Computed values

- CoPt7Si2 (I4/mmm): PBEsol+SOC computed band gap 0.0 eV
- RuTiBa4O8 (#65), uniaxial ε_[010] = -1.5%, ε⊥ = 0: v2-sregTM computed band gap 0.2 eV
- Pt5Gd2Si2 (#123): TM computed band gap 0.0 eV
- Li2IrMg (#139): HSE03 computed band gap 0.0 eV
- Ti7HfO16 (#1), +2% uniaxial deformation along [001]: evGW0@r2SCAN computed band gap 4.2 eV
- magnesium dicarbide (#136), (100)-plane biaxial strain: +3%, cell clamped out of plane: HSE06 computed band gap 4.0 eV
- GeH3Cl (Cmc21), +1% biaxial strain in the (001) plane: r2SCAN+D3(BJ) computed band gap 5.2 eV
- Al4Ge4Te3S (#6), constrained to the Ga4Ge4Te3S lattice: HSE12 computed band gap 1.5 eV
- niobia (#2): GW (G0W0 from HSE06) computed band gap 4.6 eV [measured: Nb2O5 (amorphous): band gap 3.4 eV]
- Bi2Se2Te (#160), ε_biax = +1% in the (0001) plane: HSE06+D3 computed band gap 0.7 eV [measured: unstrained Bi2Se2Te (alloy, R-3m): band gap 0.25 eV (ARPES at 10-80 K)]
- CoPb2TeO6 (#148), uniaxial ε_[0001] = +3.6%, ε⊥ = 0: HSE06 computed band gap 3.4 eV
- Cd5SnSeTe5 (#6): GW (G0W0 from r2SCAN) computed band gap 0.8 eV